Simulation summary

Calculations on rutile SnO2 (P42/mnm) (+0.75% shear strain between [110] and [001]) with PBEsol+D3 yield an energy relative to the unstrained cell of 0.166 meV/atom and a shear stress of 0.574 GPa.
Calculations on Ti3VCrN5 (R3m) (-1% biaxial strain in the (0001) plane) with PBEsol+DMFT yield a largest lasting moment of a d shell in the paramagnet of 1.929 μB and a largest instantaneous moment of a d shell of 2.453 μB.
Calculations on cubic Ti6PtIn (Pm-3) (at 1.5 GPa) with SCAN+rVV10 yield a volume of 16.3 Å³ per atom.
Calculations on monoclinic BaSiS3 (C2/m) (on the lattice of BaSiSe3) with PBEsol+D3(BJ) yield a hole mass (harmonic mean over directions) of 1.821 m_e.
With M06-SX, we obtain for MgZrPdZn (F-43m) a calculated band gap of 0.00 eV.
Calculations on trigonal In2Ge2O5 (P-3m1) with SCAN0 yield a calculated band gap of 1.89 eV.
Calculations on orthorhombic Cu2HgSnSe2S2 (Fmm2) (+1.6% biaxial strain in the (001) plane) with r²SCAN yield a lattice constant a of 8.218 Å, a lattice constant b of 8.228 Å, a lattice constant c of 10.99 Å, a density of 5.977 g/cm³, a mean distance to the nearest neighbour of 2.404 Å and a shortest distance from Cu to its first shell of neighbours of 2.314 Å.
With vdW-DF-cx, we obtain for orthorhombic Mo2Co3Al (Cmmm) (at 4 GPa) a density of states within about 0.2 eV of the Fermi level of 0.785 states/eV per atom.
Calculations on SbGaF6 (R-3) with evGW@r2SCAN yield a calculated band gap of 7.37 eV.
Calculations on 2H-NbSe2 with r2SCAN+SOC yield a density of states within about 0.2 eV of the Fermi level of 0.915 states/eV per atom.
With PET-OMAD-S (machine-learned potential), we obtain for orthorhombic Sn3Se2Te (Cmc21) (remark: doubtful: it includes the strain energy of another functional's geometry) a formation energy of -0.26 eV per atom.
Calculations on cubic CsBaHgBi (F-43m) with optB88-vdW yield a mean electron effective mass of 0.17 electron masses.
With HSE06+D3(BJ), we obtain for VS2 (R3m) (at 0.5 GPa) a largest spin moment on one atom of 1.133 μB.
Calculations on NaLiZnSe2 (P3m1) with PBEsol yield a volume of 20.6 Å³ per atom.
Calculations on cubic Cs2PbCrCl6 (Fm-3m) (spins ferromagnetic) with HSE06 yield a calculated band gap of 0.00 eV.
Calculations on trigonal Co6NiGe4 (P3m1) with SevenNet-0 (machine-learned potential) yield a lowest optical phonon at the zone centre (negative if imaginary) of 27.41 cm⁻¹.
With r²SCAN, we obtain for orthorhombic InS (Pnnm) (+1.5% shear strain between [010] and [001]) a mean distance to the nearest neighbour of 2.525 Å, a shortest distance from In to its first shell of neighbours of 2.525 Å and a longest distance from In to its first shell of neighbours of 2.801 Å.
Calculations on monoclinic BiAlB2O6 (C2) (+3.38% shear strain between [100] and [010]) with GLLB-SC yield a calculated smallest direct gap of 7.363 eV.
Calculations on Nb2Ge (I4/mcm) with PBEsol (remark: without LO-TO splitting) yield a highest zone-center phonon frequency of 305 cm⁻¹.
Calculations on rhombohedral NaLiGeTeO6 (R3) with r²SCAN yield an onset of strong absorption (10 per μm) of 4.816 eV, a reflectance at 589 nm of 8.612 %, a refractive index at 589 nm of 1.831, an extinction coefficient at 589 nm of 0.000, a refractive index at 193 nm of 1.720 and an extinction coefficient at 193 nm of 0.308.
With PBEsol, we obtain for Ti4AuAsP2 (P-6m2) a volume of 16.2 Å³ per atom.
With BEEF-vdW, we obtain for In2Ga3P4Sb (R3m) (-1.5% uniaxial strain along [11-20]) a calculated band gap of 0.00 eV.
Calculations on orthorhombic Pb3CdSSe3 (Imm2) (+2% uniaxial strain along [100]) with PBEsol yield a calculated smallest direct gap of 1.056 eV.
Calculations on rhombohedral CS14 (R-3m) (at 1 GPa) with r2SCAN+D3(BJ) yield a volume of 23.8 Å³ per atom. In the lab, CS14 (R-3m) at ambient pressure shows a volume of 25.30 Å³/atom (diffraction).